Simulation summary

compound & space group & case & method & remark & result & measured \\
\hline
orthorhombic C$_{2}$PbSi & Pmm2 & - & DFT-PBEsol & doubtful: it includes the strain energy of another functional's geometry & formation energy from the elements 0.88 eV atom⁻¹ & - \\
trigonal AlGaInSb$_{3}$ & P3m1 & (0001) biaxial strain, ε = +1.5% & DFT-PBEsol & - & V/N 32.3 Å3/atom & - \\
Ga2Al2Sb3As & R3m & - & MACE-MPA-0 (machine-learned potential) & - & elastic stiffness coefficient c$_{44}$ 23.14 GPa & - \\
monoclinic AlAs$_{2}$Ga & Pm & - & PBE+D3(BJ) & - & calculated energy band gap 0.91 eV & - \\
hexagonal CuPb$_{3}$Zr$_{5}$ & P6$_{3}$/mcm & 0.5 GPa & DFT-PBE & without LO-TO splitting & highest optical phonon frequency at Γ 225 cm-1 & - \\
orthorhombic GeNi$_{4}$Si & Pmc2$_{1}$ & (100) biaxial strain, ε = -0.8% & DFT-PBEsol & - & V/N 11.0 Å3/atom & - \\
monoclinic S$_{3}$Sb$_{4}$Te$_{3}$ & C2/m & - & PBE+D3(BJ) & - & V/N 28.2 Å3/atom & - \\
tetragonal As$_{2}$OSr$_{4}$ & I4/mmm & - & DFT (LDA) & - & bulk elastic modulus 57 GPa & - \\
orthorhombic C$_{2}$Ge$_{2}$Si$_{3}$Sn & Pmm2 & (001) biaxial strain, ε = +2.4% & DFT-PBEsol & doubtful & E$_{strain}$ 7.381 meV/atom & - \\
trigonal NbSSe$_{3}$W & P3m1 & (0001) in-plane biaxial strain of +2%, no out-of-plane cell relaxation & r²SCAN+D3(BJ) & - & calculated energy band gap 0.00 eV & - \\
zinc blende SiSn & - & 2 GPa & LAK & - & V/N 27.5 Å3/atom & - \\
chalcopyrite MgSiN2 & I-42d & +2.25% biaxial strain in the (001) plane, other dimensions held & DFT-PBE & - & static dielectric constant ε$_{0}$ 9.9 & unstrained MgSiN2 (Pna21): static permittivity = 10 (powder) \\